Calculated properties

Q: What does DFT (PBE) give for WIrB in Pnma (no spin)?
A: The volume is 12.1 Å³/atom.

Task: estimate the DFT (r2SCAN) result for CuAlF5 in P2/m.
Answer: formation energy -2.97 eV/atom

Q: What does r²SCAN+rVV10 give for Cr2Mn2Ge2C in I4/mmm?
A: The formation energy is -0.08 eV/atom.

Q: What does DFT (r2SCAN) give for CaNi3P6 in Pmma?
A: The volume is 15.7 Å³/atom.

Q: What does DFT (r2SCAN) give for LuMn4Ge2 in P4_2/mnm?
A: The largest atomic moment is 3.55 μB, the magnetisation is 0.00 T, the size of the spin polarisation at Fermi level is 0.0 % and the lead of parallel spins over the best other order is -217 meV per magnetic atom.

Q: What does r²SCAN+rVV10 give for RbCaBi in Pnma?
A: The density is 4.74 g/cm³, the energy above competing phases is 22 meV/atom and the cohesive energy is 2.73 eV/atom.

Q: What does DFT (r2SCAN) give for SrCuSF in P4/nmm?
A: The formation energy is -2.31 eV/atom.

Task: estimate the DFT (PBE) result for BaHfCl6 in Fddd.
Answer: density 3.01 g/cm³, energy above competing phases 18 meV/atom and cohesive energy 4.25 eV/atom

Task: estimate the DFT (PBEsol) result for LiCaC2N in P1.
Answer: formation energy -0.38 eV/atom

Q: What does r²SCAN+rVV10 give for Ta3S4 in P6_3/mmc?
A: The volume is 17.0 Å³/atom.

Task: estimate the r²SCANh result for Na2MgGeO4 in Pc.
Answer: volume 13.2 Å³/atom

Task: estimate the DFT (PBE) result for CuPt-ordered Ga2SbAs in R3m.
Answer: formation energy -0.22 eV/atom

Q: What does DFT (r2SCAN) give for ScMgTl in Cmmm?
A: The shear modulus is 27 GPa and the Young's modulus is 70 GPa.

Q: What does r²SCAN+rVV10 give for Tl2PbF6 in P-3m1?
A: The shear modulus is 14 GPa and the Young's modulus is 38 GPa.

Task: estimate the r²SCAN+U result for CoIBr in Cc.
Answer: calculated band gap 2.56 eV

Q: What does r²SCAN+rVV10 give for K2OsO2(OH)4 in I4/mmm?
A: The formation energy is -1.12 eV/atom.

Q: What does G0W0 with spin-orbit coupling give for La3Au3Sb4 in I-43d?
A: The calculated band gap is 0.77 eV.
In the lab, it shows a band gap of 0.15 eV (polycrystal, optical reflectivity).

Q: What does DFT (r2SCAN) give for NiSn3S6 in C2/m?
A: The volume is 22.7 Å³/atom.

Task: estimate the DFT (r2SCAN) result for Na2PdC2 in P4/mmm.
Answer: volume 14.6 Å³/atom

Q: What does DFT (r2SCAN) give for Be11C4N2 in Amm2?
A: The density is 2.43 g/cm³ and the cohesive energy is 5.32 eV/atom.

Q: What does DFT (r2SCAN) give for CsSb in P3121?
A: The electronic permittivity by r2SCAN is 6.44.

Task: estimate the hybrid DFT (HSE06) result for YOF in Pca21.
Answer: formation energy -4.05 eV/atom
When YOF (R-3m) is measured, the formation enthalpy is -1235 kJ/mol (powder, 298 K, oxide melt drop solution calorimetry).

Q: What does DFT (r2SCAN) give for KMgBr3 in Pm-3m?
A: The volume is 29.9 Å³/atom.

Q: What does DFT (r2SCAN) give for BaCuCrTe3 in Cmcm (remark: the magnetic order is undecided)?
A: The magnetic moment is 0.51 μB/atom.

Task: estimate the r²SCAN+rVV10 result for CsZnBi in P63/mmc.
Answer: shear modulus 15.5 GPa and Young's modulus 38.2 GPa

Task: estimate the hybrid DFT (HSE06) result for CaLa4ON4 in Imm2.
Answer: formation energy -1.66 eV/atom

Q: What does DFT (r2SCAN) give for LiRuB in Fdd2?
A: The density is 5.50 g/cm³, the cohesive energy is 4.96 eV/atom and the states at Fermi level is 0.30 per eV per atom.

Task: estimate the DFT (r2SCAN) result for K3Mo4O12 in P4/mmm.
Answer: density 4.89 g/cm³, cohesive energy 5.31 eV/atom and states at Fermi level 0.197 per eV per atom

Q: What does r²SCAN+rVV10 give for Tl2Sn2Se3 in C2/c?
A: The volume is 29.6 Å³/atom.

Q: What does DFT (PBE) give for Fe3SnC in Pm-3m?
A: The magnetic moment is 0.00 μB/atom.

Task: estimate the DFT (r2SCAN) result for ThOs2B3 in Cmmm.
Answer: volume 12.2 Å³/atom

Task: estimate the DFT (r2SCAN) result for titanium monoboride in I4_1/amd.
Answer: volume 10.6 Å³/atom
In experiments on TiB (Pnma), the volume is 10.67 Å³/atom (diffraction).